First-principles data

Fe2Ni (C2/m), +0.5% biaxial strain in the (001) plane | MEAM (force field) | average volume per atom: 11.7 Å³/atom
Fe2CoNiB4 (Pm), +2% biaxial strain in the (001) plane | PBE | magnetization M: 0.14 μB per atom
Ba2RuTaO6 (#225) | MACE-MPA-0 (machine-learned potential) (remark: without LO-TO splitting) | highest phonon wavenumber at q = 0 (without LO–TO splitting): 721 cm-1
Mn2Ni4PbGa (#166) | PBEsol | mean density of states in a window of roughly ±0.2 eV centred on E_F: 0.578 states/eV per atom | DOS spin polarization near E_F: -16.12 % | largest on-site spin moment: 3.410 μB
CsPbBr2I (#123), P4/mmm site ordering | HSE06 | computed E_gap: 1.87 eV
cubic Ag2O (Pn-3m), -0.8% biaxial strain in the (001) plane | LDA (remark: without LO-TO splitting) | highest phonon wavenumber at q = 0 (without LO–TO splitting): 604 cm-1; vs observed: unstrained Ag2O (Pn-3m): highest zone-centre phonon 540 cm⁻¹ (powder, 300 K, far-infrared absorption)
ordered In0.5Ga0.5BN2 (#156) | PBE | computed direct gap E_g,dir: 0.595 eV
CsInHf2O6 (#123), under 9 GPa | HSE06@PBE | computed E_gap: 1.50 eV
TiZrTaNbS8 (P2/m), on the lattice of HfZrTaNbS8 | PBEsol (remark: doubtful) | mean density of states in a window of roughly ±0.4 eV centred on E_F: 0.424 states/eV per atom
tetragonal BaTiO3 (#99), uniaxial strain ε = +0.8% along [001] | PBE | average strain perpendicular to the loading direction: -0.168 %
Hf3CN (#160) | PBE (remark: doubtful: it includes the strain energy of another functional's geometry) | ΔH_f: -1.14 eV atom⁻¹
thiospinel CoNi2S4, (100) plane strained biaxially by +1% | LDA | average volume per atom: 13.9 Å³/atom
La4LuSc3O12 (#2), ε = +2% along [001], all other strain components zero | PET-MAD-S 1.6 (machine-learned potential) | ΔE vs. the undeformed cell: 3.635 meV/atom | axial stress under uniaxial loading (tensile positive): 4.213 GPa
Hf2Ni (I4/mcm) | PBE | mean density of states in a window of roughly ±0.2 eV centred on E_F: 0.945 states/eV per atom
MgCd2Se3 (#4), uniaxial strain ε = +0.5% along [010] | PBEsol (remark: doubtful: it relaxed to a cell whose proportions differ from the given one's by over 8%) | average volume per atom: 27.5 Å³/atom
ordered Sn0.75Ge0.25O2 (#71), (100) plane strained biaxially by +1% | vdW-DF-C09 | CBM effective mass: 0.16 m₀